Computed values

Calculations on ZnTaVO6 (space group P1) (+1% biaxial strain in the (001) plane) with v2-sregTM yield a calculated Eg (direct) of 2.651 eV.

With DFT (r2SCAN), we obtain for Al2NP (space group Pmc21) (at 8 GPa) a volume per atom of 14 A^3/atom.

Calculations on KAgRbIrH6 (space group F-43m) with PET-OMat-S+D3(BJ) (machine-learned potential) yield a volume per atom of 13 A^3/atom.

With DFT (r2SCAN), we obtain for 8H-ZnS (space group P63mc) (+1.6% biaxial strain in the (11-20) plane) an ε(0) of 9. Experimentally, unstrained ZnS (phase not stated) has a static permittivity of 8 (polycrystal, Irtran 2, at 8.5-12 GHz).

Calculations on VNb (space group Imma) with DFT (r2SCAN) yield a volume per atom of 16 A^3/atom.

Calculations on ScCa2BiO6 (space group R3) (+3.38% shear strain between [0001] and [11-20]) with hybrid DFT (HSE06) yield a calculated Eg (direct) of 3.933 eV.

With hybrid DFT (HSE06), we obtain for HfNi2Si2 (space group I4/mmm) (at 10 GPa) a calculated VBM–CBM gap of 0.0 eV.

With DFT (r2SCAN), we obtain for Ta2NbN3 (space group Ima2) a volume per atom of 11 A^3/atom.

With WC, we obtain for Sc2SiTe (space group R-3m) (+1% biaxial strain in the (10-10) plane) an average DOS within approximately ±0.2 eV of the Fermi level of 0.212 states/eV per atom and a mean Fermi velocity ⟨vF⟩ of 5.424 10⁵ m/s.

Calculations on CdSnSTe (space group Pmm2) with MS0 yield a calculated VBM–CBM gap of 0.0 eV.

Calculations on Mg2C (space group Fm-3m) with DFT (r2SCAN) yield an a-axis length of 5.422 Å, a density of 2.526 g/cm³, a ⟨dNN⟩ of 2.348 Å and an avg. distance from Mg to its 4 NNs of 2.348 Å. Experimentally, Mg2C (Fm-3m) has a density of 2.503 g/cm³ (cubic).

With AM05, we obtain for CaGaInS4 (space group P4/nbm) (remark: doubtful: it includes the strain energy of another functional's geometry) a heat of formation of -0.9 eV/atom.

With DFT (r2SCAN), we obtain for CaAuCuSi2 (space group F222) an a-axis length of 5.877 Å, a b-axis length of 5.884 Å, a cell parameter along the c axis of 10.09 Å, a density of 6.789 g/cm³, a ⟨dNN⟩ of 2.557 Å and an avg. distance from Au to its 4 NNs of 2.484 Å.

With DFT-PBEsol, we obtain for Ga2Se2Te (space group I41md) (+4.5% biaxial strain in the (100) plane) (remark: doubtful) an ε(0) of 10.

With RPA@r²SCAN, we obtain for PtAl7 (space group Fm-3m) a heat of formation of -0.3 eV/atom.

With PET-OMat-S (machine-learned potential), we obtain for ordered In0.8Al0.2N (space group R3m) (-4.5% uniaxial strain along [1-100], other dimensions held) a wavenumber of the lowest-lying optical phonon at the Brillouin zone centre (negative if imaginary) of 51.74 cm^-1.

With r²SCAN-L, we obtain for TiTe3 (space group P21/m) (at 4 GPa) an average DOS within approximately ±0.2 eV of the Fermi level of 0.350 states/eV per atom.

With MACE-MPA-0 (machine-learned potential), we obtain for NbMoN (space group P4/nmm) (+1% biaxial strain in the (001) plane) (remark: without LO-TO splitting) a top zone-centre optical mode of 463 cm^-1.

With PET-MAD-S 1.6 (machine-learned potential), we obtain for ordered K0.2Na0.8Cl (space group R-3m) (remark: without LO-TO splitting) a top zone-centre optical mode of 248 cm^-1.

With DFT-PBEsol, we obtain for MgGa2SiP4 (space group I-42m) a heat of formation of -0.4 eV/atom.

With rev-vdW-DF2+U, we obtain for Eu2Pd3 (space group Immm) an average DOS within approximately ±0.2 eV of the Fermi level of 0.318 states/eV per atom, a spin polarization around the Fermi energy of 1.49 % and a largest single-site spin moment (m_max) of 6.747 Bohr magnetons.

Calculations on delafossite LaCuO2 (space group R-3m) (+2.4% biaxial strain in the (0001) plane) with DFT-PBEsol (remark: without LO-TO splitting) yield a top zone-centre optical mode of 646 cm^-1. Measurements on unstrained LaCuO2 (3-layer polytype, R-3m) find a highest zone-centre phonon of 652 cm⁻¹ (powder, Raman).

With hybrid DFT (HSE06), we obtain for ordered Mg0.5Zn0.5O (space group C2/m) (-3% uniaxial strain along [010]) a calculated Eg (direct) of 4.324 eV. Measurements on Mg0.5Zn0.5O (alloy, P63mc) find a band gap of 4.5 eV (film).

Calculations on MgYPdAu (space group F-43m) with SG4 yield an average DOS within approximately ±0.2 eV of the Fermi level of 0.564 states/eV per atom, a mean Fermi velocity ⟨vF⟩ of 6.873 10⁵ m/s, an intraband plasma frequency ωp (isotropic average) of 6.433 eV and a direction-averaged ρλ of 9.024 10⁻¹⁶ Ω m².